Computed values

[PBE] Hf2S in P63/mmc: volume = 19.5 Å³ per atom
[PET-MAD-S 1.6+D3(BJ) (machine-learned potential)] Mg2Zn3S5 in R3m, +3% biaxial strain in the (0001) plane: volume = 21.3 Å³ per atom
[MACE-MPA-0 (machine-learned potential)] KBiO2 in R-3m: volume = 18.2 Å³ per atom [expt.: KBiO2 (C2/c): volume = 18.92 Å³/atom (diffraction)]
[MACE-MPA-0 (machine-learned potential)] Ba3In2O6 in I4/mmm, uniaxially strained by +2.4% along [001]: volume = 18.3 Å³ per atom [expt.: unstrained Ba3In2O6 (I4/mmm): volume = 17.33 Å³/atom (diffraction)]
[PBE] quartz (silica) in P3221, biaxially strained by +2% in the (0001) plane: volume = 13.9 Å³ per atom [expt.: unstrained SiO2 (P3221): volume = 12.55 Å³/atom (diffraction)]
[PET-OMAD-S (machine-learned potential)] cubic PbMoO3, 2 GPa: volume = 12.5 Å³ per atom
[PBE] ZrW2Mo in P2/m, 5 GPa: volume = 16.7 Å³ per atom
[PBE] K4CdP2 in R-3m: volume = 36.9 Å³ per atom
[SevenNet-l3i5 (machine-learned potential)] Ti3V3Al2C4 in P-3m1: volume = 12.0 Å³ per atom
[r2SCAN] BaPbTi2O6 in P4/mmm: volume = 12.4 Å³ per atom
[PET-OMat-S+D3(BJ) (machine-learned potential)] ordered SnS1.25Se0.75 in P3m1: volume = 23.8 Å³ per atom
[r2SCAN] B3PAs2 in Imm2: volume = 13.0 Å³ per atom
[PBEsol] Hf2Si2PI in P4mm, uniaxially strained by -1% along [001]: volume = 18.6 Å³ per atom
[vdW-DF-cx] SnPtSe4 in P-3m1: volume = 23.4 Å³ per atom
[MEAM (force field)] FeCoNi in P3m1, uniaxially strained by -3% along [0001]: volume = 11.2 Å³ per atom
[PBEsol] ScBN2 in P4/mmm, at 6 GPa: volume = 8.9 Å³ per atom
[PBEsol] L12 AuCu3 in Pm-3m, 8 GPa: volume = 12.3 Å³ per atom [expt.: AuCu3 (Pm-3m) at ambient pressure: volume = 13.08 Å³/atom (diffraction)]
[PBE] zinc-blende Sn0.5Ge0.5, 6 GPa: volume = 27.0 Å³ per atom
[PBEsol] SnBi2Se4 in I-4m2: volume = 28.5 Å³ per atom
[PBEsol] SnGeCO in R3m: volume = 14.6 Å³ per atom
[PBE] β-iron monoboride in Pnma: volume = 8.0 Å³ per atom [expt.: volume = 8.23 Å³/atom (300 K, diffraction)]
[PET-OMAD-S (machine-learned potential)] Hf2ZrNbN4 in Cmmm, uniaxially strained by -3% along [001]: volume = 11.1 Å³ per atom
[SevenNet-l3i5 (machine-learned potential)] A-type Pr2O3 in P-3m1, -4.5% uniaxial strain along [1-100]: volume = 16.1 Å³ per atom [expt.: unstrained Pr2O3 (P321): volume = 15.40 Å³/atom (diffraction)]
[PBE] Fe2Pt2Cu3 in I4/mmm: volume = 13.2 Å³ per atom
[MACE-MPA-0 (machine-learned potential)] HfCoGe2Si2 in R3m: volume = 16.2 Å³ per atom
[PBE] Dy4Ni9Ge2Si3 in R-3m: volume = 14.8 Å³ per atom
[PET-OMat-S (machine-learned potential)] Pb5SSe4 in R3m (remark: doubtful: it relaxed to a cell whose proportions differ from the given one's by over 8%): volume = 38.7 Å³ per atom
[SevenNet-0 (machine-learned potential)] Pb2BiTaO6 in P4/mmm: volume = 15.7 Å³ per atom
[GFN1-xTB (tight binding)] InGaAlP3 in Cm, biaxially strained by -0.8% in the (100) plane: volume = 22.8 Å³ per atom
[PET-OMat-S (machine-learned potential)] In4Ga3N7 in R3m: volume = 14.2 Å³ per atom
[PET-OMat-S (machine-learned potential)] MnZn2Te3 in Cm, uniaxially strained by +0.8% along [100]: volume = 30.3 Å³ per atom
[LDA] YAlN2 in P4/mmm: volume = 11.7 Å³ per atom